Simulation summary

triclinic ZrGeSi4N8 [P1] | vdW-DF-cx | mean electron mass: 0.58 electron masses
orthorhombic antimony telluride [Immm], (100) facet, 8.6 Å thick film | DFT (LDA) | calculated band gap: 0.00 eV [observed: bulk Sb2Te3 (R-3m): band gap = 0.28 eV]
phenacite-type germanium nitride, (0001) facet, 4.6 Å thick film | DFT-PBE | electron affinity: 5.58 eV
ilmenite-type potassium metaantimonate, (11-20) facet, 11.0 Å thick film | DFT (r2SCAN) | calculated band gap: 2.83 eV